Compound; Symmetry; Case; experiment; Functional; Remark; Result
Sn2Ge3C; P3m1, #156; +2.4% equibiaxial strain in (10-10), other strain components zero; -; LDA; -; density of states within about 0.2 eV of the Fermi level 0.121 states/eV per atom
NbPd2Al; P4/mmm, #123; at p = 4 GPa; -; r²SCAN; -; "density of states within about 0.2 eV of the Fermi level 0.556 states/eV per atom; mean Fermi velocity 4.969 10⁵ m/s"
SrHgIn2Ge; I4mm, #107; -; -; rev-vdW-DF2; -; density of states within about 0.2 eV of the Fermi level 0.325 states/eV per atom
WPdNi4; F-43m; -; -; HSE; -; density of states within about 0.2 eV of the Fermi level 0.520 states/eV per atom
HgCu4; I4/m, #87; +2% [110] uniaxial strain, lateral dimensions fixed; -; SG4; -; "density of states within about 0.2 eV of the Fermi level 0.289 states/eV per atom; energy relative to the unstrained cell 2.406 meV/atom; uniaxial stress, positive in tension 3.394 GPa"
Zr6Si2Al; P-62m, #189; -; -; GGA-PBEsol; doubtful: the average over energy may be far from the value at the Fermi level itself, and can even change the other way; density of states within about 0.2 eV of the Fermi level 1.127 states/eV per atom
NbPdSi; P-62m, #189; -; -; LDA; -; density of states within about 0.2 eV of the Fermi level 0.850 states/eV per atom
ω-Zr; P6/mmm, #191; -; -; r²SCAN; -; "density of states within about 0.2 eV of the Fermi level 0.913 states/eV per atom; mean Fermi velocity 3.370 10⁵ m/s"
ordered Zr2Ge0.5Si0.5; I422, #97; -; -; r2SCAN+rVV10; -; density of states within about 0.2 eV of the Fermi level 0.440 states/eV per atom
Hf2S3Te; Pm; -; -; optB88-vdW; -; density of states within about 0.2 eV of the Fermi level 0.070 states/eV per atom
CaCu2SiAs; I4mm, #107; keeping the CaPd2SiAs lattice; -; r2SCAN+rVV10; -; density of states within about 0.2 eV of the Fermi level 0.219 states/eV per atom
Mg2Ru2P; P4/mbm, #127; -; -; r2SCAN+SOC; -; density of states within about 0.2 eV of the Fermi level 0.300 states/eV per atom
Hf2ZnGa; Fm-3m, #225; -; -; GGA-PBEsol; -; "density of states within about 0.2 eV of the Fermi level 0.838 states/eV per atom; mean Fermi velocity 3.770 10⁵ m/s; Drude plasma energy (mean over directions) 5.062 eV; resistivity times mean free path, ρλ (mean over directions) 9.567 10⁻¹⁶ Ω m²"
CsZn4BiAs2; P4/mmm, #123; -; -; SCAN; -; density of states within about 0.2 eV of the Fermi level 0.081 states/eV per atom
VIr; Pmma, #51; -; -; vdW-DF3-opt1; -; "density of states within about 0.2 eV of the Fermi level 1.347 states/eV per atom; mean Fermi velocity 2.880 10⁵ m/s"
CuAl2-type Zr2Ni; -; -; -; HSE12s; -; density of states within about 0.2 eV of the Fermi level 0.673 states/eV per atom
Ca2Au; Cmce, #64; [100] axis strained uniaxially by +0.5%; -; r2SCAN+SOC; -; density of states within about 0.2 eV of the Fermi level 0.768 states/eV per atom
Mo3RhPt2; P4/mmm, #123; -; -; TM; -; density of states within about 0.2 eV of the Fermi level 0.713 states/eV per atom
Sc2S; P4/nmm, #129; +1.5% isotropic strain within the (100) plane; -; HSE; -; "density of states within about 0.2 eV of the Fermi level 0.549 states/eV per atom; energy relative to the unstrained cell 3.583 meV/atom; mean in-plane stress, positive in tension 1.901 GPa"
Pb2CGe; P6_3mc, #186; -; -; r²SCAN; -; density of states within about 0.2 eV of the Fermi level 0.282 states/eV per atom
CoCuAl; I4mm, #107; [110] axis strained uniaxially by -3.6%; -; r²SCAN; -; "density of states within about 0.2 eV of the Fermi level 0.468 states/eV per atom; mean Fermi velocity 4.098 10⁵ m/s; Drude plasma energy (mean over directions) 4.647 eV; resistivity times mean free path, ρλ (mean over directions) 11.02 10⁻¹⁶ Ω m²; energy relative to the unstrained cell 10.13 meV/atom; uniaxial stress, positive in tension -7.495 GPa"
VAgSi2; P4/mmm; -; -; GGA-PBEsol; -; "density of states within about 0.2 eV of the Fermi level 0.539 states/eV per atom; Drude plasma energy (mean over directions) 4.076 eV; Drude plasma energy (in the basal plane) 4.470 eV; Drude plasma energy (along c) 3.146 eV; resistivity times mean free path, ρλ (mean over directions) 12.76 10⁻¹⁶ Ω m²; resistivity times mean free path, ρλ (in the basal plane) 10.38 10⁻¹⁶ Ω m²"
VPbO2; R-3m; +1% uniaxial strain along [11-20]; -; r²SCAN; doubtful: the cells may be in different spin or electronic states, so their differences needn't come from the stated change; "density of states within about 0.2 eV of the Fermi level 0.478 states/eV per atom; mean Fermi velocity 3.653 10⁵ m/s; spin polarisation near the Fermi level 84.38 %; energy relative to the unstrained cell -3.510 meV/atom; uniaxial stress, positive in tension -1.178 GPa"
BaLaCuO4; I4mm, #107; +1% isotropic strain within the (001) plane; -; LAK; -; density of states within about 0.2 eV of the Fermi level 0.247 states/eV per atom
B19 NbPt; -; [001] axis strained uniaxially by -1.6%; -; r2SCAN+D3(BJ); -; "density of states within about 0.2 eV of the Fermi level 0.786 states/eV per atom; mean Fermi velocity 4.419 10⁵ m/s; energy relative to the unstrained cell 4.387 meV/atom; uniaxial stress, positive in tension -5.692 GPa"
MnNi3S4; P-43m; -; -; LDA; -; density of states within about 0.2 eV of the Fermi level 0.493 states/eV per atom
Ti3Ru2Cu; P4/mmm; -; -; GGA-PBEsol; -; "density of states within about 0.2 eV of the Fermi level 0.716 states/eV per atom; shear modulus (Hill average) 83.76 GPa; Young's modulus (Hill average) 220.0 GPa; elastic constant C11 340.3 GPa; elastic constant C12 136.6 GPa; elastic constant C13 142.8 GPa"
CoPt3; R-3m, #166; -; CoPt3 (Pm-3m): ordered moment = 1.64 μB (for Co, polarized neutron diffraction); LDA; -; "density of states within about 0.2 eV of the Fermi level 1.218 states/eV per atom; mean Fermi velocity 3.947 10⁵ m/s; spin polarisation near the Fermi level -21.16 %; largest spin moment on one atom 1.892 μB"
WPtAu; I4mm, #107; keeping the WPtNi lattice; -; GGA-PBEsol; -; "density of states within about 0.2 eV of the Fermi level 0.446 states/eV per atom; mean Fermi velocity 6.470 10⁵ m/s; Drude plasma energy (mean over directions) 6.670 eV; Drude plasma energy (in the basal plane) 7.172 eV; resistivity times mean free path, ρλ (mean over directions) 8.471 10⁻¹⁶ Ω m²; resistivity times mean free path, ρλ (in the basal plane) 7.460 10⁻¹⁶ Ω m²"
VNi; P2_1/m, #11; [010] axis strained uniaxially by -0.8%; -; GGA-PBEsol; -; "density of states within about 0.2 eV of the Fermi level 1.219 states/eV per atom; mean Fermi velocity 2.496 10⁵ m/s; energy relative to the unstrained cell 0.703 meV/atom; uniaxial stress, positive in tension -2.546 GPa"
LaAuAl3; I4mm; -; -; SOGGA; -; "density of states within about 0.2 eV of the Fermi level 0.247 states/eV per atom; Drude plasma energy (mean over directions) 4.137 eV; Drude plasma energy (in the basal plane) 4.246 eV; Drude plasma energy (along c) 3.908 eV; resistivity times mean free path, ρλ (mean over directions) 21.90 10⁻¹⁶ Ω m²; resistivity times mean free path, ρλ (in the basal plane) 21.37 10⁻¹⁶ Ω m²"
BaNiSn2Ge; I4mm, #107; -; -; r²SCAN; -; "density of states within about 0.2 eV of the Fermi level 0.337 states/eV per atom; Drude plasma energy (mean over directions) 3.980 eV; Drude plasma energy (in the basal plane) 4.165 eV; Drude plasma energy (along c) 3.579 eV; resistivity times mean free path, ρλ (mean over directions) 20.54 10⁻¹⁶ Ω m²; resistivity times mean free path, ρλ (in the basal plane) 19.22 10⁻¹⁶ Ω m²"